- diamond (C), (001)-plane biaxial strain: -1%: PBE volumetric mass density 3.559 g cm⁻³, mean nearest-neighbour distance 1.538 Å, min. C–1NN distance 1.538 Å, maximum distance from C to its first-shell neighbors 1.538 Å, lattice strain perpendicular to the (001) planes 0.242 %; vs expt.: unstrained C (cubic, Fd-3m): density 3.51 g/cm³
- Ba2ZrTiO6 in P4/mmm: PBE calculated E_g^dir 2.402 eV
- stannite Cu2CdGeSe4, (110)-plane biaxial strain: +1.5%: PBEsol E_strain 3.361 meV/atom, average in-plane stress (tensile positive) 1.629 GPa
- NbReS4 in P-6m2: rev-vdW-DF2 E_f -0.83 eV/atom
- α-quartz GeO2 in No. 154: PBEsol V/N 13.6 A^3/atom; vs expt.: volume 13.54 Å³/atom (298 K, diffraction)
- Sr2Hf2SiCl5 in Immm, +1% biaxial strain in the (010) plane: MACE-MPA-0 (machine-learned potential) E_strain 1.170 meV/atom, average in-plane stress (tensile positive) 0.752 GPa
- tetragonal SnO2 in No. 137, at 2 gigapascals: PBE a-axis length 3.587 Å, c 5.469 Å, volumetric mass density 7.112 g cm⁻³, mean nearest-neighbour distance 2.048 Å, Sn-site bond length averaged over the 4 nearest neighbours 2.048 Å; vs expt.: SnO2 (tetragonal, hexagonal or orthorhombic) at ambient pressure: density 6.95 g/cm³
- trigonal WMo2N3 in No. 164: vdW-DF-cx density of states within about 0.4 eV of the Fermi energy 0.461 states/eV per atom
- trigonal CdZnSSe in No. 156, applied [0001]–[11-20] shear of +3.38%: HSE06@PBE calculated E_g^dir 1.409 eV; vs expt.: Cd0.5Zn0.5S0.5Se0.5 (wurtzite, P63mc): band gap 2.45 eV (film, 300 K, optical transmission)
- TaCrCN in R3m: PBEsol V/N 9.8 A^3/atom
- hexagonal W3Mn3Pt2 in No. 187, (11-20)-plane biaxial strain: -1.5%: PBE V/N 13.9 A^3/atom
- rhombohedral ScAlO3 in No. 155: PBEsol volumetric mass density 3.955 g cm⁻³, mean nearest-neighbour distance 1.936 Å, a-axis length 5.046 Å, c 27.40 Å, Sc-site bond length averaged over the 6 nearest neighbours 2.098 Å; vs expt.: ScAlO3 (perovskite, Pnma): density 4.28 g/cm³
- NaLiLa2Sn4O12 in Pm: MACE-MPA-0 (machine-learned potential) B_0 129 GPa
- cubic VNiSi in No. 216: LDA net magnetic moment μ 0.30 Bohr magnetons per atom
- akimotoite (MgSiO3), (0001)-plane biaxial strain: +1.5%: PBE calculated bandgap energy 5.71 eV; vs expt.: unstrained MgSiO3 (enstatite, Pbca): band gap 8.8 eV (300 K, normal-incidence specular reflectance)
- sinoite (Si2N2O), (010)-plane biaxial strain: -1%: PBEsol a-axis length 8.832 Å, unit cell dimension b 5.542 Å, c 4.816 Å, volumetric mass density 2.823 g cm⁻³, mean nearest-neighbour distance 1.664 Å, min. Si–1NN distance 1.627 Å; vs expt.: Si2N2O (Cmc21): a = 8.871, b = 5.491, c = 4.85 Å (diffraction, on the paper's own axes); unstrained Si2N2O (sinoite, Cmc21): density 2.84 g/cm³ (calculated from X-ray cell)
- TaTe2, two-dimensional (2D) nanosheet: revPBE density of states within about 0.2 eV of the Fermi energy 0.967 states/eV per atom
- high quartz (SiO2), -1.2% [1-100] uniaxial strain: SevenNet-0 (machine-learned potential) E_strain 0.770 meV/atom, uniaxial stress σ (positive in tension) -1.454 GPa
- hexagonal LiLa2ZnIn2 in No. 187: PET-OMat-S (machine-learned potential) B_0 40 GPa
- trigonal ZrSiC2 in No. 156, ordered P3m1 structure with 38% unlike-atom pairs: PBE volumetric mass density 4.421 g cm⁻³, mean nearest-neighbour distance 1.981 Å, a-axis length 3.345 Å, c 22.23 Å
- omega-Zr in P6/mmm: PBE volumetric mass density 6.555 g cm⁻³, mean nearest-neighbour distance 2.990 Å, a-axis length 5.042 Å, c 3.149 Å, average distance from the Zr site to the atoms in its nearest-neighbour shell 3.216 Å; vs expt.: density 6.59 g/cm³ (ω), a = 5.036, c = 3.109 Å (ω, 298 K, metastable, retained after high pressure)
- hexagonal SnGe in No. 186: r2SCAN V/N 28.8 A^3/atom
- Ba2HfZrO6 in Fm-3m: LDA hole effective mass m_h* harmonically averaged over directions 1.155 m₀
- orthorhombic GdSO4F in No. 62: PBE+U V/N 14.1 A^3/atom
- tetragonal BaSrCa2Ti4O12 in No. 139, (001)-plane biaxial strain: +2%: r2SCAN E_strain 10.96 meV/atom, average in-plane stress (tensile positive) 7.101 GPa
- YGa2AlP4 in Pm: AM05 average electron effective mass 0.12 m₀
- trigonal Ge2SbBiS5 in No. 156: GW (G0W0@PBE) calculated E_g^dir 0.653 eV
- rutile-type MgF2: HSE06@PBE calculated E_g^dir 9.105 eV; vs expt.: band gap 12.2 eV
- trigonal Re2STe3 in No. 156: rev-vdW-DF2 V/N 23.1 A^3/atom
- cubic SiGe7 in No. 215: PBE a-axis length 5.717 Å, volumetric mass density 4.767 g cm⁻³, mean nearest-neighbour distance 2.460 Å
- trigonal Zn5HgS6 in No. 156: PET-OMat-S (machine-learned potential) (remark: without LO-TO splitting) top zone-centre optical mode 332 cm⁻¹
- orthorhombic In3AlN2Sb2 in No. 35, at 3 gigapascals: rev-vdW-DF2 density of states within about 0.2 eV of the Fermi energy 0.263 states/eV per atom